First-principles data

Q: What does HSE06 hybrid DFT give for the (010) surface plane of ordered In0.25Al0.75P0.75As0.25 in Cm (d_slab = 7.9 Å)?
A: The electron affinity (EA) is 3.98 eV.

Q: What does HSE06+D3 give for a freestanding sheet of scandium selenide ScSe2 in P-1 (1L nanosheet)?
A: The electron affinity (EA) is 4.07 eV.

Q: What does HSE06 hybrid DFT give for In5NP4 in I-4?
A: The calculated maximum gap around the Fermi energy is 0.932 eV and the calculated electronic gap between occupied and empty levels is 0.932 eV.

Q: What does r2SCAN meta-GGA give for the copper iron antimonide CuFeSb in R3m?
A: The density of states within about 0.2 eV of the Fermi energy is 0.486 states/eV per atom, the spin polarization near the Fermi level is -21.83 % and the maximum atom-resolved spin moment is 3.063 Bohr magnetons.
In experiments on CuFeSb (P4/nmm), the ordered moment is 1.5 μB (for Fe, neutron powder diffraction).

Task: estimate the GGA-PBEsol result for the (11-20) surface of SrAgBi in R-3m (5.0 Å film).
Answer: surface energy γ 0.62 J/m2

Q: What does HISS give for a neutral F vacancy defect (Va_F) (site 1 of 9) in lithium vanadium fluoride Li3VF6 in C2/c (60-atom simulation cell) (remark: doubtful)?
A: The calculated maximum gap around the Fermi energy is 3.474 eV.

Task: estimate the GGA-PBEsol result for Ca2Y2Au3 intermetallic in R-3m.
Answer: calculated bandgap energy 0.00 eV

Q: What does r2SCAN meta-GGA give for a neutral Si-on-Al antisite (Si_Al) in yttrium aluminum silicide YAlSi in P31m (54-atom simulation cell)?
A: The density of states within about 0.4 eV of the Fermi energy is 0.384 states/eV per atom.

Task: estimate the PBEsol+SOC result for the (100) surface plane of MgCe2Ni2 intermetallic in P4/mbm (d_slab = 3.7 Å).
Answer: surface energy γ 1.35 J/m2

Task: estimate the MS-PBEl result for the (100) surface plane of Hf2CoAu intermetallic in P21/m (d_slab = 10.0 Å).
Answer: density of states within about 0.2 eV of the Fermi energy 0.886 states/eV per atom

Q: What does r2SCAN meta-GGA give for Zn4Cd2Mg6Te9S3 in Pm?
A: The hole effective mass (harmonic mean over directions) is 0.394 mₑ.

Q: What does r2SCAN+D3(BJ) give for ordered CsAl0.5Ga0.5H2 in Pm (remark: doubtful: it includes the strain energy of another functional's geometry)?
A: The mixing energy relative to CsAlH2 and CsGaH2 in the Cmcm structure is -5.124 meV per atom.